We ran r2SCAN+D3(BJ)-ATM on Ge incorporated on the Sn sublattice in BeSnPAs (I2_12_12_1, #24) (1 in every 8 substituted) and found that its energy of substitution is 0.1 eV.

We ran r²SCAN on the (11-20) surface of Zr4CuC2N (R-3m) (4.9 Å film) and found that its work function φ is 3.1 eV.

When Ti incorporated on the Mg sublattice in cubic Mg2Ge (1 in every 32 substituted) is calculated with r²SCAN, the lattice constant a is 6.362 Å, the mean dopant–neighbour distance over the 4 closest atoms is 2.718 Å and the relative change in volume per atom is -0.176 %.

We ran DFT-LDA on Si3C2Ge (Pmn21) and found that its average DOS within approximately ±0.4 eV of the Fermi level is 0.128 states/eV per atom.

When a neutral Sn vacancy defect (site 3 of 8) in Sn8Ge2S9Se (P1, #1) (40 atoms per supercell, pure elements as reference) is calculated with GGA-PBEsol, the E_form is 0.8 eV.

When intermetallic Au2InSn (R3m, #160) is calculated with PET-OMat-S (machine-learned potential), the lowest zone-center optical phonon frequency (negative if imaginary) is 58.59 cm^-1.

We ran r2SCAN+rVV10 on ZnIrF6 (R-3) and found that its largest local magnetic moment (spin contribution) is 0.602 μB.

We ran PET-OMat-S (machine-learned potential) on yttrium silver selenide (YAgSe2) (P2/m, #10) and found that its heat of formation is -1.2 eV per atom.

We ran GGA-PBEsol on In2GeO (Fdd2, #43) and found that its atomic volume is 22 Å^3/atom.

We ran vdW-DF2 on intermetallic BaPd3Ga2 (P6/mmm, #191) and found that its average DOS within approximately ±0.4 eV of the Fermi level is 0.339 states/eV per atom.

When ordered WS1.5Se0.5 (Cm, #8) is calculated with PET-OMat-S+D3(BJ) (machine-learned potential), the atomic volume is 18 Å^3/atom.

We ran r²SCAN on Cu2Sb-type MnAlGe and found that its average DOS within approximately ±0.4 eV of the Fermi level is 0.346 states/eV per atom, its spin polarization near the Fermi level is 31.97 % and its largest local magnetic moment (spin contribution) is 2.626 μB. Experiment gives it an ordered moment of 1.4 μB (powder, for Mn, neutron diffraction).

When the (0 0 1) face of magnesium ruthenium oxide (MgRuO4) (P2/c, #13) (10.1 Å thick) is calculated with r²SCAN, the average DOS within approximately ±0.2 eV of the Fermi level is 0.598 states/eV per atom.

When a neutral La self-interstitial in magnesium lanthanum germanide (MgLa2Ge2) (P4/mbm, #127) (30 atoms per supercell, pure elements as reference) is calculated with r²SCAN, the E_form is 2.9 eV.

When Nb6FeAs2 (P-62m) is calculated with HSE (remark: doubtful: it includes the strain energy of another functional's geometry), the heat of formation is -0.3 eV per atom.

When CaSO (Imm2, #44) is calculated with HSE, the calculated E_g is 2.7 eV.